Calculated properties

Crystal  Space group  Case  lab value  Functional  Remark  Result
ordered Sn0.125Si0.875  P-43m, #215  neutral tin-on-silicon antisite (next to 4 Si), 32-atom cell, Si-rich growth conditions  -  DFT (LDA)  -  formation energy -0.22 eV
B1 lithium hydride  -  neutral lithium-site vacancy, supercell of 54 atoms  -  hybrid DFT (HSE06)  -  calculated widest gap near the Fermi level 3.944 eV; calculated gap between filled and empty levels 0.000 eV
LuYO3  P3m1, #156  with +1% equibiaxial strain applied parallel to (0001)  -  DFT (PBEsol)  -  lattice constant a 3.619 Å; lattice constant c 5.653 Å
W2Mo  P-3m1  (10-10) surface, 7.7 Å film  -  DFT (LDA)  -  surface energy 3.85 J/m2
alpha-GeSe  Pnma  sheet, 1 layer  GeSe (orthorhombic (GeS-type, Pnma)): ionisation energy = 5.47 eV (photoemission)  DFT (LDA)  -  ionization potential 4.99 eV
Co2Ag  I4/mmm, #139  -  -  PET-OMat-S (machine-learned potential)  -  shear modulus (Hill average) 53.60 GPa; Young's modulus (Hill average) 141.5 GPa; elastic constant C11 205.4 GPa; elastic constant C12 76.90 GPa; elastic constant C13 111.2 GPa; elastic constant C33 166.7 GPa
alpha-quartz germanium dioxide  P3121, #152  substitutional nitrogen impurity at the oxygen site, 1/18 substitution  -  r²SCAN+D3(BJ)  -  net spin moment of the cell 1 μB; largest spin moment on one atom 0.628 μB
(010)-oriented TiMoAl6 surface  C2/m, #12  3.8 Å slab  -  PET-OMat-S (machine-learned potential)  -  surface energy 1.73 J/m2
Mg2Ga3AlO8  Imm2  neutral Ga vacancy (6-fold site), 28-atom cell  -  DFT (r2SCAN)  -  calculated widest gap near the Fermi level 3.406 eV; calculated gap between filled and empty levels 0.000 eV
Ti5SiN8  I-4, #82  neutral titanium-site vacancy (site 1 of 2), supercell of 28 atoms  -  LAK  doubtful  net spin moment of the cell 4 μB
TiPN3  Amm2, #38  -  -  PET-OMat-S (machine-learned potential)  -  volume 13.0 Å³/atom
(11-20)-oriented AuCrS2 surface  R-3m, #166  7.1 Å slab  -  hybrid DFT (HSE06)  -  calculated band gap 1.35 eV
3R-copper scandium oxide  -  neutral oxygen-site vacancy, supercell of 28 atoms  -  DFT (PBEsol)  -  largest shift of a host atom 0.324 Å
alpha-zirconium nitride iodide  Pmmn, #59  -  -  r²SCAN+D3(BJ)  -  electron effective mass 0.45 m_e
(11-20)-oriented PtAs surface  P63/mmc, #194  5.8 Å slab  -  DFT (PBE)  -  work function 5.04 eV
antimony  -  film, in (0001) orientation,, roughly 15 Å in thickness, outermost Sb sites occupied by Ge  -  hybrid DFT (HSE06)  -  calculated band gap 0.00 eV